Task: estimate the HSE06 result for La2Hf2O5Se2 in I4/mmm (+0.75% biaxial strain in the (001) plane).
Answer: calculated smallest valence-to-conduction band gap at the same k-point 2.897 eV

Task: estimate the MACE-MPA-0 (machine-learned potential) result for Rh3GaC in Pm-3m.
Answer: GH 72.03 GPa, Young's modulus (Voigt–Reuss–Hill average) 193.7 GPa, C11 343.9 GPa, C12 139.6 GPa, C44 56.85 GPa and ν_VRH 0.345

Task: estimate the HSE06 result for HfNbN in P4/nmm.
Answer: lowest optical phonon frequency at Γ (imaginary shown as negative) 127.1 cm^-1

Q: What does PBEsol give for FeNi4Zn3 in P4/mmm (+2% biaxial strain in the (001) plane, other dimensions held)?
A: The calculated bandgap energy is 0.00 eV.

Q: What does SevenNet-0 (machine-learned potential) give for zircon (ZrSiO4)?
A: The incompressibility is 202 GPa.
In experiments on it, the bulk modulus is 227 GPa (zircon, tetragonal, single crystal, high-pressure single-crystal XRD).

Task: estimate the LDA result for Si2BiO3 in Cmcm.
Answer: cell volume per atom 17.5 Å^3/atom

Task: estimate the r²SCAN result for CaInSn4 in Immm.
Answer: cell volume per atom 28.1 Å^3/atom

Q: What does PET-OMat-S (machine-learned potential) give for Ru8Cu in I4/mmm?
A: The C44 is 200.4 GPa, the ν_VRH is 0.264, the longitudinal acoustic velocity (polycrystalline average) is 6.257 km/s, the aggregate shear-wave velocity VS is 3.545 km/s and the θD from elastic constants is 490.7 K.

Q: What does MN12-SX give for Al4ZrGeS10 in Amm2?
A: The calculated smallest valence-to-conduction band gap at the same k-point is 1.409 eV.

Q: What does r²SCAN give for Y2FeO4 in I4/mmm (at 2 GPa)?
A: The cell volume per atom is 12.0 Å^3/atom.

Task: estimate the PBEsol result for BaTeF6 in C2.
Answer: lattice parameter along the a axis 7.091 Å, unit-cell parameter b 6.472 Å, c-axis lattice parameter 6.213 Å, ρ_calc 4.688 g cm⁻³ and lattice parameter β (conventional cell) 109.7 degrees

Task: estimate the LDA result for ScZrP2 in R-3m.
Answer: cell volume per atom 17.5 Å^3/atom

Task: estimate the PET-OMAD-S+D3(BJ) (machine-learned potential) result for AgCd2GaS4 in Pmn21 (-2.4% uniaxial strain along [001]).
Answer: cell volume per atom 22.0 Å^3/atom
As measured, unstrained AgCd2GaS4 (Pmn21) has a volume of 23.30 Å³/atom (293 K, diffraction).

Q: What does revTPSS give for BaIrPbO6 in P312?
A: The magnetization M is 0.31 μB per atom.

Q: What does r²SCAN give for MgY2Zn2Cd2 in P-1 (P-1 order with 29% unlike pairs)?
A: The cell volume per atom is 22.1 Å^3/atom.

Task: estimate the sX-LDA result for K4Na2PBi in P-6m2.
Answer: cell volume per atom 33.2 Å^3/atom

Task: estimate the mBEEF result for MoCoGe in P63/mmc (at 6 GPa) (remark: doubtful: it includes the strain energy of another functional's geometry).
Answer: ΔH relative to Pnma 129.3 meV atom⁻¹

Task: estimate the HSE06 result for LaIrCoSi2 in I-4m2.
Answer: N(E) within ~0.2 eV of EF 0.245 states/eV per atom

Q: What does PBEsol give for CoNi2InSb in P3m1?
A: The C33 is 248.3 GPa, the C44 is 56.63 GPa, the ν_VRH is 0.330, the longitudinal acoustic velocity (polycrystalline average) is 4.936 km/s, the aggregate shear-wave velocity VS is 2.487 km/s and the θD from elastic constants is 336.1 K.

Task: estimate the HSE06 result for Y5ScGa2O2 in Amm2.
Answer: cell volume per atom 20.5 Å^3/atom

Task: estimate the PBEsol result for Pt3Co4Ge4 in P3m1.
Answer: cell volume per atom 13.6 Å^3/atom

Q: What does HSE06 give for Ag2CuRu2 in I4/mmm?
A: The calculated bandgap energy is 0.00 eV.

Q: What does HSE06 give for B3AlN2As2 in Pm?
A: The calculated smallest valence-to-conduction band gap at the same k-point is 0.650 eV.

Task: estimate the optPBE-vdW result for C10H11NTe in P-1 (at 1 GPa).
Answer: hole effective mass (harmonic mean over directions) 2.208 m_0